DyMn6Sn6 (space group P6/mmm) by r2SCAN (remark: 4f moments left out; the magnetic order is undecided) -> magnetization M 0.00 Bohr magnetons per atom; vs lab value: saturation moment per atom = 0.2385 μB (4.2 K, high-field free-powder magnetisation)
In8AgLa2 (space group P4/mmm, #123), point defect S(i) by r2SCAN (remark: with one In atom pushed out of its site) -> relaxation volume Ω_rel of an interstitial sulfur atom 17.9 Å^3
WNdBaNaO6 (space group F-43m, #216) by r2SCAN (remark: 4f levels left out) -> calculated bandgap 2.90 eV
tin sesquioxide (space group R-3, #148) by r2SCAN -> shallow-acceptor binding energy (hydrogenic effective-mass model) 196.1 meV, acceptor Bohr radius 4.4 Å, static dielectric constant for point-charge screening 8.5
CuNa2P (space group Cmcm, #63) by DD-r2SCANH with spin-orbit coupling -> offset of the lowest direct gap above the band gap computed with DD-r²SCANH 0.20 eV
Mo2Y2C3 (space group C2/m, #12) by PBEsol -> shear modulus μ 107 GPa, tensile modulus 264 GPa
Co8ScPr3As8 (space group P4/mmm, #123) by r2SCAN -> theoretical density 7.83 g/cm³, formation energy ΔE_cp relative to the most competing phases 90 meV atom⁻¹, Fermi-level density of states 0.41 per eV per atom
hP12-tungsten diboride, (20-25)-oriented surface by PBEsol -> specific surface energy 2.77 J m⁻²